Simulation summary

With LDA, we obtain for KYBiTaO6 (space group #99) (remark: doubtful: it includes the strain energy of another functional's geometry) a heat of formation of -2.76 eV/atom.

Calculations on WMoS2Se2 (space group P-6m2) (+1.5% biaxial strain in the (0001) plane) with r2SCAN yield a calculated energy band gap of 0.32 eV. In the lab, WMoS2Se2 (alloy, P63/mmc) shows an optical gap of 1.74 eV (nanostructure, UV-Vis absorbance).

With MACE-MPA-0+D3(BJ) (machine-learned potential), we obtain for Na3InF6 (space group #225) (at p = 10 GPa) (remark: without LO-TO splitting) an ω_max(Γ) of 647 cm^-1.

Calculations on SrBaRu2O6 (space group Fm-3m) with AM05 yield an average DOS within approximately ±0.2 eV of the Fermi level of 0.596 states/eV per atom and a spin polarization near E_F of 14.39 %.